Simulation summary

With DFT-PBEsol, we obtain for AlB3As4 in R3m (uniaxially strained by +1% along [1-100]) a calculated electronic band gap of 0.00 eV. Measurements on Au3Cu (Pm-3m) find a band gap of 0 eV (ordered L1_2, metallic, no gap). Calculations on L12-ordered Au3Cu with DFT (LDA) yield a calculated electronic band gap of 0.00 eV. With HISS, we obtain for ordered YAuSi0.25Ge0.75 in Cm ((010) in-plane biaxial strain of -1.2%) a calculated electronic band gap of 0.00 eV. With DFT-HSE06, we obtain for PbB2O4 in Cccm a calculated electronic band gap of 3.68 eV. With MS0, we obtain for Ba2AcLaO4I2 in Cm a calculated electronic band gap of 4.11 eV. Calculations on the Sc-Au-Hg compound Sc3Au2Hg in P4/mmm with DFT-HSE06 yield a calculated electronic band gap of 0.00 eV. With DFT-r2SCAN, we obtain for ordered In0.5Ga0.5Bi in P3m1 a calculated electronic band gap of 0.00 eV. With DFT-HSE06, we obtain for Hg2PoTe in P4/mmm (+3% uniaxial strain along [110]) a calculated electronic band gap of 0.00 eV. With TASK, we obtain for the yttrium rhodium hydride YRhH6 in R-3m a calculated electronic band gap of 1.79 eV. Calculations on Sr2TaNO3 in Immm (under biaxial strain of +3% in the (001) plane, other dimensions fixed) with RS-DDH yield a calculated electronic band gap of 1.92 eV. With DFT-HSE06, we obtain for Mn3Fe2Co2 in R3m (+1% biaxial strain in the (0001) plane) a calculated electronic band gap of 0.00 eV. Calculations on the lanthanum iron carbide LaFe2C2 in I4/mmm with DFT-r2SCAN yield a calculated electronic band gap of 0.00 eV. With DFT (LDA), we obtain for Cu6SiO8 in F-43m a calculated electronic band gap of 0.00 eV. Calculations on the Co-Au-Ag compound Co3Au3Ag2 in Pm with DFT-PBEsol yield a calculated electronic band gap of 0.00 eV. Experiment gives GeSe (Pnma) a band gap of 1.2 eV (optical). With TM, we obtain for GeSe in F-43m a calculated electronic band gap of 0.00 eV. With TASK, we obtain for MgCdSnPbS4 in I-4 a calculated electronic band gap of 1.95 eV. In the lab, PbS (Fm-3m) shows a band gap of 0.41 eV (powder, diffuse reflectance). Calculations on PbS in Pm-3m with DFT-HSE06 yield a calculated electronic band gap of 0.00 eV. With r2SCANh, we obtain for Sn2MgO3 in Pmn21 a calculated electronic band gap of 2.11 eV. With mBEEF, we obtain for the titanium ruthenium silicide TiRuSi in Pnma (under biaxial strain of -4.5% in the (001) plane, other dimensions fixed) a calculated electronic band gap of 0.00 eV. Calculations on the indium scandium gallium phosphide In2Sc3Ga2P7 in I4mm with vdW-DF-C09 yield a calculated electronic band gap of 0.00 eV. Experiment gives Kr (solid, Fm-3m) at ambient pressure a band gap of 11.7 eV. With HSE06+D3, we obtain for Kr in R-3m (pressure: 8 GPa) a calculated electronic band gap of 9.31 eV. Calculations on BaYFe2O5 in P4/mmm with DFT (LDA) (remark: not the ground state) yield a calculated electronic band gap of 0.00 eV. With DFT-PBEsol, we obtain for CaRu2BSi2 in P4/mmm a calculated electronic band gap of 0.00 eV. With DSH, we obtain for the cesium scandium iodide Cs2ScI5 in P4/mmm (uniaxially strained by +1.5% along [001]) a calculated electronic band gap of 4.65 eV. Experiment gives unstrained Al2SiO5 (andalusite, Pnnm) a band gap of 9.2 eV (300 K, normal-incidence specular reflectance). Calculations on Al2SiO5 in Pnnm (+3.6% shear strain between [100] and [001]) with DFT-HSE06 yield a calculated electronic band gap of 6.82 eV. With DFT (LDA), we obtain for In2AlAs2Sb in P-3m1 ((0001) in-plane biaxial strain of -1.5%) a calculated electronic band gap of 0.00 eV. Calculations on the cesium vanadium nitride CsVN2 in Fd-3m (uniaxially strained by +0.5% along [110]) with DFT-HSE06 yield a calculated electronic band gap of 1.25 eV. As measured, CdTiO3 (phase not stated) has a band gap of 2.8 eV. Calculations on CdTiO3 in Pmc21 with DFT-HSE06 yield a calculated electronic band gap of 3.82 eV. With r2SCAN+D3(BJ), we obtain for C4H12I4N2 in P-1 (at 9 GPa) a calculated electronic band gap of 1.56 eV. Calculations on the lanthanum silver sulfide LaAgS in P4/nmm with HSEsol yield a calculated electronic band gap of 0.00 eV. Calculations on the zirconium niobium vanadium nitride ZrNbVN3 in Imm2 ((001) in-plane biaxial strain of -1.6%) with rSCAN yield a calculated electronic band gap of 0.00 eV. With DFT-HSE06, we obtain for ordered BaSn0.75Ge2.25 in Cm (+1.6% strain along [001], no Poisson relaxation) a calculated electronic band gap of 0.00 eV.